When Rb2AgCuF6 (I4/mmm) is calculated with r²SCAN, the mean atomic volume is 15 Å^3/atom.
We ran r²SCAN on GeW3O8 (P3m1) and found that its mean atomic volume is 10 Å^3/atom.
We ran r²SCAN on Lu3C4 (P4/mmm) (ISPIN = 1) and found that its mean atomic volume is 14 Å^3/atom.
When GdB12 (Fm-3m) is calculated with GGA-PBE, the mean atomic volume is 8 Å^3/atom.
When LiAgSnF6 (R3) is calculated with r²SCAN, the mean atomic volume is 14 Å^3/atom.
When YZr3S6 (P6322) is calculated with GGA-PBE, the mean atomic volume is 23 Å^3/atom.
We ran r²SCAN on KCoMn2S4 (P2/c) and found that its mean atomic volume is 26 Å^3/atom.
When double perovskite Ba2MnMoO6 (Fm-3m) is calculated with r2SCAN+U, the mean atomic volume is 14 Å^3/atom. In experiments on Ba2MnMoO6 (Fm-3m), the volume is 13.69 Å³/atom (diffraction).